DFT results

Formula; Symmetry; System; Functional; Remark; Result; experiment
Ni2LaGe2; I4/mmm; -1% strain applied along the [001] axis; DFT (PBEsol); -; "lattice constant a 4.167 Å; lattice constant c 9.688 Å; density 7.928 g/cm³; mean distance to the nearest neighbour 2.530 Å; shortest distance from Ni to its first shell of neighbours 2.364 Å; longest distance from Ni to its first shell of neighbours 2.364 Å"; unstrained Ni2LaGe2 (ThCr2Si2-type body-centred tetragonal, I4/mmm): a = 4.186, c = 9.904 Å (300 K, powder XRD)
GaAuBr4; -; 2D form; DFT (PBEsol); -; electron affinity 4.84 eV; -
YGa2N3; P-3m1; -; DFT-LDA; without LO-TO splitting; highest zone-center phonon 630 cm-1; -
Mo2SSe2Te; P3m1; P3m1 order with 27% unlike pairs; SCAN; doubtful: it includes the strain energy of another functional's geometry; formation energy -0.63 eV/atom; -
NbW2Mo; Pmmm; -0.5% biaxial strain in the (001) plane; DFT (PBE); -; "lattice constant a 3.186 Å; lattice constant b 4.493 Å; lattice constant c 4.573 Å; density 14.12 g/cm³; mean distance to the nearest neighbour 2.754 Å; shortest distance from Nb to its first shell of neighbours 2.754 Å"; -
TaRu2; Fd-3m; -; WC; -; density of states within about 0.2 eV of the Fermi level 1.226 states/eV per atom; -
PbSnO2; Cm; -; DFT-LDA; -; electron effective mass 0.31 m_e; -
In4Sb3P; P-43m; -; DFT-LDA; -; "shear modulus (Hill average) 23.32 GPa; Young's modulus (Hill average) 60.73 GPa; elastic constant C11 72.57 GPa; elastic constant C12 40.48 GPa; elastic constant C44 29.96 GPa; Poisson's ratio (Hill average) 0.302"; -
CdPdMn2Sb2; R3m; -; PET-OMat-S (machine-learned potential); "not the ground state; without LO-TO splitting"; highest zone-center phonon 187 cm-1; -
Rh3W; P63/mmc; -; SevenNet-0 (machine-learned potential); -; volume 14.5 Å³/atom; volume = 14.00 Å³/atom (diffraction)
AlSr2SbO6; Fm-3m; +1.5% strain applied along the [110] axis; DFT (PBE); -; electron effective mass 0.27 m_e; -
TiO2(B); C2/m; +3% biaxial strain in the (001) plane; GFN1-xTB (tight binding); doubtful; hole mass (harmonic mean over directions) 2.933 m_e; unstrained TiO2 (anatase, I41/amd): hole mass = 0.8 m_e
TaAs; P-6m2; -; rSCAN; -; density of states within about 0.2 eV of the Fermi level 0.142 states/eV per atom; -
Ga2AlAs3; P3m1; +2% uniaxial strain along [11-20]; DFT-LDA; without LO-TO splitting; highest zone-center phonon 370 cm-1; -
CuRb4PBr3; P-6m2; -; DFT (PBEsol); doubtful: it includes the strain energy of another functional's geometry; formation energy -1.15 eV/atom; -
InAl5Te3Se3; -; 2D form, +4% equibiaxial in-plane strain; DFT (PBEsol); doubtful; electron affinity 4.05 eV; -
muriate of potash; -; -; PET-OMAD-S (machine-learned potential); -; volume 30.4 Å³/atom; volume = 31.15 Å³/atom (diffraction)
ordered W0.5Mo0.5Se2; P-6m2; (0001) biaxial strain, ε = +3%; GFN1-xTB (tight binding); -; lowest optical phonon at the zone centre (negative if imaginary) 17.05 cm⁻¹; -
wurtzite InP; P63mc; -1% biaxial strain in the (0001) plane; WC; -; "energy relative to the unstrained cell 2.243 meV/atom; mean in-plane stress, positive in tension -1.428 GPa"; -
CoBaS2; P4/nmm; -; DFT (PBE); doubtful; volume 21.2 Å³/atom; volume = 23.32 Å³/atom (diffraction)
HgCd5S3Te3; P3m1; (11-20) biaxial strain, ε = +1%; r2SCAN meta-GGA; -; "energy relative to the unstrained cell 0.949 meV/atom; mean in-plane stress, positive in tension 0.631 GPa"; -
LaY3O6; R3; -; MACE-MPA-0 (machine-learned potential); -; volume 15.6 Å³/atom; -
V5YRb2O15; Cmmm; -; PBE+U; -; largest spin moment on one atom 0.000 μB; -
Sn3Si5; P-43m; +2.4% uniaxial strain along [111]; GFN1-xTB (tight binding); -; "energy relative to the unstrained cell -25.13 meV/atom; uniaxial stress, positive in tension 1.005 GPa"; -
YRbTe2; P63/mmc; -; DFT (PBE); -; theoretical smallest direct gap 2.099 eV; -
ordered In0.2Ga0.8; P4/nbm; -; DFT (PBEsol); -; density of states within about 0.2 eV of the Fermi level 0.380 states/eV per atom; -
scandium orthoniobate; P-4m2; -; MACE-MPA-0+D3(BJ) (machine-learned potential); -; formation energy -3.10 eV/atom; -
Ir3Pd2RuSi3; Amm2; -; DFT (PBEsol); -; theoretical band gap 0.00 eV; -
VZrN2; P-6m2; at 7.5 gigapascals; DFT (PBE); -; theoretical band gap 0.00 eV; -
Sn2HgAu9; C2; (001) biaxial strain, ε = +2%; DFT-LDA; -; density of states within about 0.4 eV of the Fermi level 0.296 states/eV per atom; -
WSSe; P-6m2; (0001) biaxial strain, ε = -1.6%; PBE+D3(BJ); -; volume 18.1 Å³/atom; -
Hg4PbSe5; Imm2; -; DFT-LDA; doubtful; electron effective mass 0.29 m_e; -